Calculated properties

crystal & space group & system & method & remark & result & observed \\
\hline
ScNi4Si & Cmmm & - & r2SCAN & - & calculated density 6.82 g/cm³; formation energy ΔEcp relative to the most competing phases 5 meV/atom; crystal binding energy relative to isolated atoms 5.13 eV/atom; density of states at the Fermi energy 0.62 per eV per atom & - \\
Pr2Sn3Bi & Cmmm & (010) surface & r2SCAN & on the second side of (010), next to Pr & E_ads(dissociated CO2, adjacent fragments, r2SCAN) -0.47 eV; ETS for CO2 dissociation in r2SCAN -0.11 eV & - \\
LaMgGeSi & I4_1/amd & - & r2SCAN & - & calculated band gap 0.00 eV & - \\
Cs2K4Zn2O5 & C2/m & - & r2SCAN & - & calculated density 3.85 g/cm³; formation energy ΔEcp relative to the most competing phases -13 meV/atom; crystal binding energy relative to isolated atoms 3.10 eV/atom & - \\
CaNi3ZnAl & P2/m & - & r2SCAN & - & modulus of elasticity in shear 58 GPa; Young's modulus E 148 GPa & - \\
stetindite (CeSiO4) & - & - & HSEsol & - & volume per atom 12.3 A^3/atom & volume = 12.49 Å³/atom (diffraction) \\
TiMoN2 & P4/mmm & - & r2SCAN & - & E_form -1.05 eV/atom & - \\
Cd4BeSe5 & I-4 & - & r2SCAN & - & net magnetization 0.00 μB/atom & - \\